Calculated properties

| Compound | Symmetry | System | Functional | Result | expt. |
|---|---|---|---|---|---|
| urea (CH4N2O) | - | under an applied pressure of 1 GPa | r²SCAN+D3(BJ) | atomic volume 8.3 A^3/atom | CH4N2O (P-421m) at ambient pressure: volume = 9.11 Å³/atom (293 K, diffraction) |
| Al2BaSi2O8 | P-3, #147 | - | PBEsol+U | calculated band gap 5.02 eV | - |